Task: estimate the PET-OMat-S (machine-learned potential) result for GdP$_2$Y (space group R-3m, rhombohedral).
Answer: formation energy -1.64 eV/atom

Q: What does HSE06 give for calcia ([110] axis strained by +2.4%, remaining dimensions unchanged)?
A: The calculated bandgap energy is 5.25 eV.
Experimentally, unstrained CaO (Fm-3m) has a band gap of 7.0 eV.

Q: What does PBEsol give for NbO$_8$Ru$_3$ (space group C2/m, monoclinic) ((001) plane strained biaxially by -1%)?
A: The average volume per atom is 10.7 A^3/atom.

Task: estimate the r2SCAN+D3(BJ) result for Al$_3$Ga$_5$S$_3$Se$_5$ (space group P3m1, trigonal).
Answer: calculated min. direct gap 1.839 eV

Q: What does PBEsol give for Sc2InSbO6 (space group R3)?
A: The formation energy is -2.49 eV/atom.

Task: estimate the HSE06 result for AuRu$_5$ (space group P4/mmm, tetragonal).
Answer: incompressibility 291 GPa

Task: estimate the PBEsol result for N$_8$Ta$_5$Zr$_3$ (space group Amm2, orthorhombic).
Answer: electronic density of states near the Fermi level (within about 0.4 eV) 0.331 states/eV per atom, Hill shear modulus 190.3 GPa, E$_{VRH}$ 477.1 GPa, ν$_H$ 0.253, polycrystalline longitudinal sound velocity 6.840 km/s and polycrystalline transverse sound velocity 3.931 km/s

Task: estimate the r2SCAN-L result for SnTe$_3$ (space group P4/nmm, tetragonal).
Answer: electronic density of states near the Fermi level (within about 0.2 eV) 0.469 states/eV per atom